First-principles data

According to HSE06, monoclinic zinc tungstate (at 10 GPa) has an atomic volume of 10 Å^3/atom. Experiment gives ZnWO4 (P2/c) at ambient pressure a volume of 11.07 Å³/atom (293 K, diffraction).

At the LDA level, tetragonal Ba₃Bi₂O₇ (I4/mmm) (remark: doubtful: it includes the strain energy of another functional's geometry) shows a ΔE_f of -2.4 eV atom⁻¹.

At the r2SCAN level, ZnIn2SnAs4 (I-42m) shows a theoretical band gap of 0.2 eV.

According to HSE06, Y2TaNbSn2 (P-4m2) (+3% shear strain between [110] and [001]) has a theoretical band gap of 0.0 eV.

According to SevenNet-l3i5 (machine-learned potential), cubic LiRu₃C (Pm-3m) has a VRH shear modulus G of 41.57 GPa, a polycrystalline Young's modulus (Hill) of 118.2 GPa, an elastic tensor component C11 of 425.5 GPa, an elastic tensor component C12 of 167.3 GPa, an elastic tensor component C44 of 14.66 GPa and a Poisson's ratio ν_H in the Hill approximation of 0.422.

According to HSE06+D3, C4H12F4O2S2Sn2 (P-1) has an a-axis lattice constant of 5.722 Å, a length of lattice vector b of 7.824 Å, a lattice constant c of 7.881 Å, a ρ of 2.486 g/cm3 and a mean nearest-neighbour distance of 1.384 Å. As measured, C4H12F4O2S2Sn2 (P-1) has a = 5.672, b = 7.76, c = 7.88 Å (single crystal, 100 K, single-crystal X-ray diffraction, on the paper's own axes).

At the PBEsol+SOC level, hexagonal HfPo (P6₃/mmc) shows a N(E) within ~0.2 eV of E_F of 0.317 states/eV per atom.

At the MACE-MPA-0 (machine-learned potential) level, orthorhombic HfZrAg₄ (Immm) shows an atomic volume of 19 Å^3/atom.

At the r2SCAN level, rhombohedral GeSiC₂ (R3m) (at 4.5 GPa) shows a N(E) within ~0.2 eV of E_F of 0.165 states/eV per atom.

At the GFN1-xTB (tight binding) level, monoclinic Pd₆Pt (C2/m) shows an atomic volume of 16 Å^3/atom.

According to r2SCAN, orthorhombic Nb₂WMo₄ (Fmm2) (at 4 GPa) has a first-shell W bond distance (max.) of 3.219 Å and a volume strain ε_V of -1.541 %.

At the r2SCAN level, rhombohedral Ni₂AgSn₄ (R-3m) (remark: doubtful: two programs disagree under PBEsol) shows a lattice constant c of 26.76 Å.

At the HSE06+D3(BJ) level, orthorhombic C₂H₆Br₅SeTa (Cmc2₁) shows an atomic volume of 19 Å^3/atom.

According to HSE03, tetragonal Sc₂Bi₂TeSe (P4mm) (+1% (100) biaxial strain) has an atomic volume of 26 Å^3/atom.

According to rev-vdW-DF2, monoclinic Mo₂ReS₄Se₂ (Cm) has an atomic volume of 19 Å^3/atom.

According to vdW-DF2, rhombohedral RbSbTe₂ (R3m) has an atomic volume of 43 Å^3/atom.